Simulation summary

scandium rhodium cobalt silicide (ScRhCoSi$_2$) (space group C2); GGA-PBEsol; density of states within about 0.4 eV of the Fermi level: 0.513 states/eV per atom
Fe-Co-Cu-Au compound Fe$_2$Co$_2$Cu$_5$Au$_3$ (space group Cm), -0.5% biaxial strain in the (001) plane; r²SCAN; density of states within about 0.4 eV of the Fermi level: 0.525 states/eV per atom; spin polarisation near the Fermi level: -48.98 %; largest spin moment on one atom: 3.154 μB; energy relative to the unstrained cell: 0.232 meV/atom; mean in-plane stress, positive in tension: -0.488 GPa
NbMo2O8 (space group P-3m1), on the lattice of CrMo2O8; SCAN; density of states within about 0.4 eV of the Fermi level: 0.266 states/eV per atom
HfTaSi$_4$C$_6$ (space group Cm); MS2; density of states within about 0.4 eV of the Fermi level: 0.271 states/eV per atom
Sr8AuN4 (space group R-3m); r²SCAN; density of states within about 0.4 eV of the Fermi level: 0.240 states/eV per atom
strontium tungsten oxide (Sr$_2$W$_3$O$_8$) (space group C2/m); r²SCAN (remark: doubtful: a missing or small moment may come from starting with too little spin, or none); density of states within about 0.4 eV of the Fermi level: 0.129 states/eV per atom
Lu2Co3NiSi4 (space group Ibam), Ibam order with 25% unlike pairs; r²SCAN; density of states within about 0.4 eV of the Fermi level: 0.546 states/eV per atom; energy relative to the C222 order: -5.151 meV/atom
Ni2GeS4 (space group Fd-3m); GGA-PBEsol; density of states within about 0.4 eV of the Fermi level: 0.653 states/eV per atom
cadmium mercury selenide (CdHgSe$_2$) (space group P4/mmm), at 1 GPa; GGA-PBEsol; density of states within about 0.4 eV of the Fermi level: 0.388 states/eV per atom
NbWS2Se2 (space group Pm), +0.8% biaxial strain in the (001) plane; LDA; density of states within about 0.4 eV of the Fermi level: 0.380 states/eV per atom
NbMoSeTe$_3$ (space group P$\bar{6}$m2); LDA; density of states within about 0.4 eV of the Fermi level: 0.540 states/eV per atom
uranium palladium antimonide (UPdSb$_2$) (space group P4/nmm), +1% biaxial strain in the (001) plane; r²SCAN; density of states within about 0.4 eV of the Fermi level: 0.682 states/eV per atom; largest spin moment on one atom: 2.295 μB
yttrium gallium zinc nitride (Y$_3$Ga$_3$Zn$_2$N$_2$) (space group R$\bar{3}$m); r²SCAN; density of states within about 0.4 eV of the Fermi level: 0.350 states/eV per atom
Ca$_4$Ni$_4$Si$_3$Ge (space group R3), +4.5% biaxial strain in the (0001) plane; LDA; density of states within about 0.4 eV of the Fermi level: 0.426 states/eV per atom
C$_{10}$H$_6$Br$_2$AgI$_4$N$_2$ (space group P$\bar{1}$), at 1 GPa; MVS (remark: doubtful: the average over energy may be far from the value at the Fermi level itself, and can even change the other way); density of states within about 0.4 eV of the Fermi level: 0.114 states/eV per atom
tungsten niobium oxide (WNbO$_4$) (space group I4$_1$md); GGA-PBEsol; density of states within about 0.4 eV of the Fermi level: 0.332 states/eV per atom
SrVO$_2$H (space group P4/mmm); GAM; density of states within about 0.4 eV of the Fermi level: 0.502 states/eV per atom; largest spin moment on one atom: 1.653 μB; vs experimental value: ordered moment 1.56 μB (for V)
W$_2$Pb$_2$S$_5$Se$_3$ (space group P3m1), on the lattice of W2Sn2S5Se3; rev-vdW-DF2 (remark: doubtful: a control may not isolate what it is meant to, or may not be quite as described); density of states within about 0.4 eV of the Fermi level: 0.565 states/eV per atom
tantalum cobalt silicide (TaCo$_6$Si$_5$) (space group Cmmm), at 6 GPa; HSE; density of states within about 0.4 eV of the Fermi level: 0.284 states/eV per atom
niobium tungsten rhenium sulfide (Nb$_2$WReS$_8$) (space group Pmm2), on the lattice of Nb2WReSe8; r2SCAN+rVV10; density of states within about 0.4 eV of the Fermi level: 0.345 states/eV per atom; spin polarisation near the Fermi level: -32.12 %; shear modulus (Hill average): 21.68 GPa; Young's modulus (Hill average): 51.47 GPa; Poisson's ratio (Hill average): 0.187
HfFe$_6$Ge$_4$Si$_2$ (space group P6/mmm); GGA-PBEsol (remark: doubtful); density of states within about 0.4 eV of the Fermi level: 0.904 states/eV per atom; largest spin moment on one atom: 1.378 μB
Ti$_3$MoCo$_2$Si$_2$Ge (space group Imm2); HSE; density of states within about 0.4 eV of the Fermi level: 0.352 states/eV per atom
Y$_6$P$_3$As$_2$Bi (space group C2/m), on the lattice of La6P3As2Bi; r²SCAN; density of states within about 0.4 eV of the Fermi level: 0.089 states/eV per atom
Ni-Cu compound NiCu$_{15}$ (space group P$\bar{6}$m2); HSE; density of states within about 0.4 eV of the Fermi level: 0.284 states/eV per atom